According to GFN1-xTB (tight binding), α-Si<sub>3</sub>N<sub>4</sub> (+3% [1-100]/[0001] shear strain) has a calculated band gap of 5.06 eV. Experimentally, unstrained Si3N4 (P31c) has an optical gap of 5.6 eV (powder, diffuse reflectance edge).

According to GFN1-xTB (tight binding), ordered Ge<sub>0.25</sub>Si<sub>0.75</sub> (#187) (biaxially strained by +0.75% in the (11-20) plane) has an energy relative to the unstrained cell of 1.264 meV/atom and a mean in-plane stress, positive in tension of 1.185 GPa.

According to MACE-MPA-0 (machine-learned potential), ordered Ta<sub>0.5</sub>Nb<sub>0.5</sub>O<sub>2</sub> (#47) has a shear modulus (Hill average) of 74.58 GPa, a Young's modulus (Hill average) of 201.9 GPa, a Poisson's ratio (Hill average) of 0.354, a longitudinal speed of sound in a polycrystal of 6.539 km/s, a transverse speed of sound in a polycrystal of 3.111 km/s and an elastic Debye temperature of 453.4 K.

At the DFT (PBEsol) level, CaHgBi (#189) shows a density of states within about 0.2 eV of the Fermi level of 0.347 states/eV per atom.

According to DFT-LDA, In<sub>2</sub>NSb (#115) has a lowest optical phonon at the zone centre (negative if imaginary) of 18.19 cm⁻¹.

According to optB88-vdW, Ti3Mo3Al4 (Amm2) (+3.38% shear strain between [001] and [100]) has a density of states within about 0.2 eV of the Fermi level of 0.466 states/eV per atom, an energy relative to the unstrained cell of 6.374 meV/atom and a shear stress of 3.812 GPa.

At the HSE06@PBE level, PbFCl-type SrFCl shows a calculated band gap of 7.34 eV.

At the DFT (PBE) level, Co9ErGe2 (I41/amd) shows a volume of 12.6 Å³ per atom.

According to DFT (PBE), ordered Ge<sub>0.75</sub>Si<sub>0.25</sub> (#115) (remark: without LO-TO splitting) has a highest zone-center phonon of 385 cm⁻¹.

At the DFT-LDA level, CuFeSe<sub>2</sub> (#156) (+1.5% biaxial strain in (0001), no Poisson relaxation) shows a density of states within about 0.2 eV of the Fermi level of 1.169 states/eV per atom, a mean Fermi velocity of 1.762 10⁵ m/s, a spin polarisation near the Fermi level of -41.15 % and a largest spin moment on one atom of 3.074 μB.

According to DFT-LDA, ordered TiGa<sub>0.5</sub>Al<sub>0.5</sub> (#65) (biaxially strained by -0.75% in the (100) plane) has a calculated band gap of 0.00 eV.

According to WC, a two-dimensional crystal of Sn<sub>2</sub>CO<sub>2</sub> has an electron affinity of 6.24 eV.

At the DFT (PBE) level, CdNiS<sub>2</sub> (#160) shows a formation energy of -0.31 eV per atom.

According to PBE0, Al<sub>2</sub>NP (#156) has a calculated band gap of 0.89 eV.

According to DFT (PBEsol), Li<sub>2</sub>InPb (#225) has a lowest optical phonon at the zone centre (negative if imaginary) of 72.21 cm⁻¹.

According to BLYP, YScAlN<sub>3</sub> (#44) (remark: doubtful) has an electron effective mass of 0.34 electron masses.